First-principles data

With GGA-PBE, we obtain for vacancy-ordered double perovskite Cs2PbCl6 (Fm-3m, #225) (+2.25% strain applied along the [111] axis) (remark: doubtful) a hole mass (harmonic mean over directions) of 2.167 m_e.

Calculations on CdZnMo2O8 (P2) with GGA-PBE (remark: doubtful) yield a hole mass (harmonic mean over directions) of 1.104 m_e.

Calculations on BiInGa2O6 (R-3, #148) (R-3-type order, 100% pairs of dissimilar atoms) with LDA yield a hole mass (harmonic mean over directions) of 2.175 m_e.

With r²SCAN, we obtain for YSc3AlN5 (R3m) a hole mass (harmonic mean over directions) of 0.407 m_e.

Calculations on Mg2Zn3O5 (R3m, #160) with GGA-PBEsol yield a hole mass (harmonic mean over directions) of 0.787 m_e.

Calculations on a sheet of WMoTe4 (+2% biaxial strain in its plane) with GGA-PBEsol yield a hole mass (harmonic mean over directions) of 0.494 m_e, an energy relative to the unstrained cell of 9.184 meV/atom and a mean in-plane stress, positive in tension of 2.061 N/m.

With LDA, we obtain for Pb2ZrTiO6 (Pmm2, #25) (remark: doubtful) a hole mass (harmonic mean over directions) of 0.488 m_e.

Calculations on Al3GaO6 (R3, #146) with PBE+D2 yield a hole mass (harmonic mean over directions) of 1.797 m_e.

With LDA, we obtain for Li2IBr (P4/mmm) (remark: doubtful) a hole mass (harmonic mean over directions) of 0.919 m_e.

Calculations on Ga2S2Te (I41md) with LDA (remark: doubtful) yield a hole mass (harmonic mean over directions) of 0.471 m_e.

Calculations on Ba4CaO5 (I4/mmm, #139) with GGA-PBE yield a hole mass (harmonic mean over directions) of 1.101 m_e.

With PBE+U, we obtain for La4CuAlO8 (C2/m) (+1.2% biaxial strain in the (010) plane) (remark: doubtful) a hole mass (harmonic mean over directions) of 1.870 m_e.

Calculations on 3R-WS2 with PBE+D3(BJ) yield a hole mass (harmonic mean over directions) of 0.625 m_e. Experiment gives WS2 (single layer, P63/mmc) a hole mass of 0.4 m_e (monolayer, film, 110 K, ARPES).

With LDA+U, we obtain for MoCrO6 (Pm) (remark: doubtful: it relaxed to a cell whose proportions differ from the given one's by over 8%) a hole mass (harmonic mean over directions) of 2.670 m_e.

Calculations on Cs2CdF2Cl2 (P4/mmm, #123) with r2SCAN+D3(BJ) yield a hole mass (harmonic mean over directions) of 1.156 m_e.

With mBJ, we obtain for In2Cd3SnO8 (Cm, #8) (remark: doubtful) a hole mass (harmonic mean over directions) of 5.186 m_e.

With GGA-PBEsol, we obtain for Pb2ZrSnO6 (I4/m, #87) (P = 4 GPa) a hole mass (harmonic mean over directions) of 0.809 m_e.

With GFN1-xTB (tight binding), we obtain for rutile (TiO2) (applied [001]–[100] shear of +4.5%) a hole mass (harmonic mean over directions) of 0.867 m_e, an energy relative to the unstrained cell of 5.992 meV/atom and a shear stress of 4.603 GPa. Measurements on unstrained TiO2 (anatase, I41/amd) find a hole mass of 0.8 m_e.

With GLLB-SC, we obtain for Cd3ZnSe2Te2 (Cm) a hole mass (harmonic mean over directions) of 0.210 m_e.

With GGA-PBEsol, we obtain for In2GaAlO6 (P-6m2) (-1.5% biaxial strain in the (0001) plane) (remark: doubtful) a hole mass (harmonic mean over directions) of 2.050 m_e.

Calculations on HfTiSi4N8 (Pm) with GGA-PBEsol yield a hole mass (harmonic mean over directions) of 1.285 m_e.

Calculations on Cs5Cl3Br2 (Cmmm, #65) (+2% strain applied along the [010] axis) with GGA-PBEsol yield a hole mass (harmonic mean over directions) of 1.186 m_e, an energy relative to the unstrained cell of 0.924 meV/atom and a uniaxial stress, positive in tension of 0.447 GPa.

Calculations on Mo2S3Se (P3m1, #156) (-1.5% isotropic strain within the (0001) plane) with GFN1-xTB (tight binding) (remark: doubtful: it relaxed to a cell whose proportions differ from the given one's by over 8%) yield a hole mass (harmonic mean over directions) of 1.258 m_e, an energy relative to the unstrained cell of 4.762 meV/atom and a mean in-plane stress, positive in tension of -2.806 GPa.

With GFN1-xTB (tight binding), we obtain for WMo3S3Se5 (P3m1, #156) (+2.4% isotropic strain within the (0001) plane) a hole mass (harmonic mean over directions) of 1.193 m_e, an energy relative to the unstrained cell of 11.52 meV/atom and a mean in-plane stress, positive in tension of 3.918 GPa.

Calculations on beta-ZrNCl (-3% isotropic strain within the (0001) plane) with rev-vdW-DF2 yield a hole mass (harmonic mean over directions) of 0.793 m_e, an energy relative to the unstrained cell of 25.51 meV/atom and a mean in-plane stress, positive in tension of -8.096 GPa.

With GGA-PBEsol, we obtain for Li6PAs (P-6m2) (+1.5% biaxial strain in the (10-10) plane) a hole mass (harmonic mean over directions) of 0.477 m_e.

With GGA-PBE, we obtain for KLaTi2O6 (Amm2, #38) (remark: doubtful) a hole mass (harmonic mean over directions) of 1.282 m_e.

With GGA-PBE, we obtain for Hf2Zr3O10 (R-3m, #166) (P = 5 GPa) a hole mass (harmonic mean over directions) of 0.726 m_e.

Calculations on InGa3Se2S2 (P3m1, #156) (+3% (0001) biaxial strain, out-of-plane dimension fixed) with PBE+D3(BJ) yield a hole mass (harmonic mean over directions) of 0.215 m_e, an energy relative to the unstrained cell of 14.16 meV/atom and a mean in-plane stress, positive in tension of 3.031 GPa.

Calculations on CdCu3SnSiO8 (R3m, #160) with r2SCAN+D3(BJ)-ATM (remark: doubtful) yield a hole mass (harmonic mean over directions) of 2.634 m_e.

Calculations on ZnSn3O4 (P4mm) with rVV10 yield a hole mass (harmonic mean over directions) of 0.909 m_e.

Calculations on MgZnSe2 (P3m1, #156) with GGA-PBEsol yield a hole mass (harmonic mean over directions) of 0.337 m_e.